cubic nickel disilicide (space group Fm-3m), -2.4% uniaxial strain along [001] by PET-OMAD-S (machine-learned potential) → volume 13.0 Å³/atom [expt.: unstrained NiSi2 (Fm-3m): volume = 13.17 Å³/atom (diffraction)]
rock-salt KCl (space group Fm-3m), at 2 GPa by PW91 → volume 29.1 Å³/atom [expt.: KCl (Fm-3m) at ambient pressure: volume = 30.94 Å³/atom (diffraction)]
rhombohedral Co3Zn2 (space group R-3m), spins ferromagnetic by DFT (PBE) → volume 12.0 Å³/atom
beta-antimony tetroxide (space group C2/c), -0.8% uniaxial strain along [001] by DFT (PBEsol) → volume 12.7 Å³/atom [expt.: unstrained SbO2 (C2/c): volume = 12.66 Å³/atom (diffraction)]
monoclinic InGaAs2 (space group Cm) by DFT (PBEsol) → volume 25.4 Å³/atom
tetragonal lead titanate, -1.6% uniaxial strain along [001] by PET-OMat-S (machine-learned potential) → volume 13.9 Å³/atom [expt.: unstrained PbTiO3 (P4mm): volume = 12.63 Å³/atom (diffraction)]
monoclinic GeSi2O6 (space group C2), +3% biaxial strain in the (001) plane by DFT (PBEsol) → volume 13.7 Å³/atom
monoclinic IrNi3Si4 (space group Cc), -0.8% uniaxial strain along [001] by PET-OMat-S (machine-learned potential) → volume 12.8 Å³/atom
tetragonal K2TiMoO6 (space group P4/mmm), at 10 GPa by DFT (PBE) → volume 11.7 Å³/atom
Cd5S4Se (space group Immm) by PET-MAD-S 1.6 (machine-learned potential) → volume 20.7 Å³/atom
hexagonal MoReTe4 (space group P-6m2), at 8 GPa by rev-vdW-DF2 → volume 22.2 Å³/atom
B4As3Sb (space group Cm), -1% biaxial strain in the (001) plane by DFT (PBEsol) → volume 14.4 Å³/atom
monoclinic Y4PO4I (space group C2/m) by r2SCAN meta-GGA → volume 18.4 Å³/atom
trigonal Pb3SeTe2 (space group P3m1) by PET-OMAD-S (machine-learned potential) → volume 41.0 Å³/atom
alpha-CsCl (space group Pm-3m) by revPBE → volume 37.8 Å³/atom [expt.: volume = 34.84 Å³/atom (diffraction)]
cubic PtSiC (space group F-43m) by DFT-LDA → volume 13.2 Å³/atom
KCrGe3O8 (space group P-1) by PBE+U → volume 14.4 Å³/atom
orthorhombic MnFeNi6 (space group Cmmm) by r2SCAN meta-GGA → volume 11.0 Å³/atom
orthorhombic SrMgH4 (space group Cmc21) by DFT (PBE) → volume 12.6 Å³/atom
natisite-type lithium titanium silicate, +0.75% biaxial strain in the (001) plane by DFT (PBE) → volume 10.6 Å³/atom
cubic Li2PdAu (space group Fm-3m) by DFT (PBE) → volume 14.2 Å³/atom
tetragonal zirconium germanate (space group P-4m2) by vdW-DF-cx → volume 10.7 Å³/atom [expt.: ZrGeO4 (I41/a): volume = 10.41 Å³/atom (diffraction)]
Cs2NaAuCl6 (space group I4/mmm), +1.2% biaxial strain in the (110) plane by DFT (PBE) → volume 33.3 Å³/atom
BN (space group Fmm2), at 4 GPa by DFT-LDA → volume 8.0 Å³/atom [expt.: BN (F-43m) at ambient pressure: volume = 5.91 Å³/atom (diffraction)]